Benchmark for CuS (Cmcm)

Volume: calculated: DFT (LDA) 15.76 Å³/atom; MACE-MPA-0 (machine-learned potential) 17.06 Å³/atom | measured: 16.71 Å³/atom (8 K, diffraction)